Simulation summary

We ran MVS on FeNi2Te4 [C2/m] and found that its net magnetic moment μ is 0.3 Bohr magnetons per atom.
When rhombohedral lanthanum gallate [R-3c] is calculated with r²SCAN, the cell volume per atom is 12 Å³/atom. Measurements on it find a volume of 11.91 Å³/atom (diffraction).
When BaAg2AlTe4 [I-42m] is calculated with HISS, the density of states within about 0.2 eV of the Fermi energy is 0.330 states/eV per atom.
We ran evGW@r2SCAN on Cu4Zr2Te5S [Cm] and found that its theoretical lowest direct bandgap is 0.829 eV.
When HfS2 [P-6m2] is calculated with r2SCAN+D3(BJ), the theoretical lowest direct bandgap is 1.216 eV.
We ran r²SCAN on Ta4V6PbSi [P-3m1] and found that its density of states within about 0.4 eV of the Fermi energy is 1.025 states/eV per atom.
When Heusler Co2FeGe [Fm-3m] is calculated with PBEsol, the elastic stiffness constant C12 is 190.2 GPa, the elastic stiffness constant C44 is 124.2 GPa, the largest single-site spin moment (m_max) is 2.752 μ_B, the VRH Poisson's ratio is 0.348, the vL (polycrystal) is 5.795 km s⁻¹ and the polycrystalline transverse sound velocity is 2.795 km s⁻¹.
We ran PET-OMat-S (machine-learned potential) on PdAg6 [R-3m] and found that its formation energy per atom is 0.0 eV/atom.
When Sc6TeO12 [R-3] is calculated with PBE0, the theoretical lowest direct bandgap is 6.272 eV and the median photon energy of the optical transitions is 10.77 eV.
When Na2TiF6 (sodium fluorotitanate) [P-31m] (at the lattice parameters of Na2ZrF6) is calculated with HSE06, the theoretical band gap is 7.0 eV.
When RbSiTe2 [I4/mcm] is calculated with r²SCAN, the density of states within about 0.2 eV of the Fermi energy is 0.292 states/eV per atom.
We ran MACE-MPA-0 (machine-learned potential) on Ca2CrAs3 [P-1] and found that its formation energy per atom is -0.7 eV/atom.